r2SCAN gives the (112) surface of SiBAs [Imm2] a surface energy of 1.35 J/m².
r2SCAN predicts that the (010) surface of Hf4CN3 [Cmmm] has a surface energy of 1.74 J/m².
r2SCAN predicts that VCuCs2Te3S [P-1, no. 2] has a lattice thermal conductivity along a at 300 K by the Boltzmann equation in r2SCAN of 0.40 W/(m K), a lattice thermal conductivity along b at 300 K by the Boltzmann equation in r2SCAN of 0.21 W/(m K), a lattice thermal conductivity along c at 300 K by the Boltzmann equation in r2SCAN of 0.16 W/(m K), a free path beyond which half of the heat is carried at 300 K by the Boltzmann equation in r2SCAN of 3.3 nm, a mean lattice thermal conductivity with one isotope of each element at 300 K by the Boltzmann equation in r2SCAN of 0.25 W/(m K) and a share of the heat-carrying phonons' scattering that is by four-phonon collisions at 300 K by the Boltzmann equation in r2SCAN of 19.1 %.
In the lab, MoSi2 (I4/mmm) shows a work function of 4.73 eV. r2SCAN gives a C11b moly disilicide(110) slab a work function of 4.09 eV.
In experiments on NiAl (Pm-3m), the linear thermal expansion coefficient is 13.5 10⁻⁶/K (polycrystal, 293 to 473 K, push-rod dilatometry). r²SCAN, quasi-harmonic to first order predicts that B2 nickel monoaluminide has a mean linear thermal expansion at 300 K by r2SCAN of 11.4 10⁻⁶/K, a mean linear thermal expansion from 300 to 1000 K by r2SCAN of 12.4 10⁻⁶/K, a mean Grüneisen parameter at 300 K by r2SCAN of 1.86 and a thermal pressure coefficient at 300 K by r2SCAN of 5.87 MPa/K.
HSE06 predicts that calcium monoaluminate-II has a calculated least direct gap of 6.30 eV.
r2SCAN gives PdLi2Si [R-3m, no. 166] a bulk modulus of 75 GPa.
r2SCAN gives TiWB2 [Amm2] a shear modulus of 240 GPa and a Young's modulus of 565 GPa.
r2SCAN predicts that Tc6MoC [P3m1, no. 156] has a calculated band gap of 0.00 eV.
r2SCAN gives InBaBrF [Cmcm, no. 63] a formation energy of -2.51 eV per atom.
Boltzmann equation in PET-MAD, on a structure that the potential relaxed and DFT didn't predicts that RbHgAlSe3 [P21/c] (temperature: 300) has a share of the lattice thermal conductivity that is tunnelling between modes at 300 K by the Boltzmann equation in a learned potential of 37.00 %, a share of the heat-carrying phonons' scattering that is by four-phonon collisions at 300 K by the Boltzmann equation in a learned potential of 15.0 %, a free path beyond which half of the heat is carried at 300 K by the Boltzmann equation in a learned potential of 4.0 nm, a lattice thermal conductivity along a at 300 K by the Boltzmann equation in a learned potential of 0.24 W/(m K), a lattice thermal conductivity along b at 300 K by the Boltzmann equation in a learned potential of 0.16 W/(m K) and a lattice thermal conductivity along c at 300 K by the Boltzmann equation in a learned potential of 0.50 W/(m K).
r2SCAN predicts that LiRu7Rh4 [P-6m2] has a net magnetic moment of 0.00 μB per atom.
r2SCAN predicts that CoScI [F-43m] has a largest atomic moment of 0.62 μB, a magnetisation of 0.12 T, a size of the spin polarisation at Fermi level of 22 % and a lead of parallel spins over the best other order of 14 meV per magnetic atom.
r²SCAN+rVV10 predicts that MgSi2P2Cl2 [R-3m, no. 166] has a bulk modulus of 34 GPa.
HSE06 predicts that CsSn3SiB7N7F11 [P1] has a static dielectric constant of 7.6.
Meep, on r²SCAN with the gap of HSE06 gives IrRhSb2Se2 [P21, no. 4] a wire-grid extinction ratio at 365 nm of 56.0 dB and a wire-grid transmittance at 365 nm of 59 %.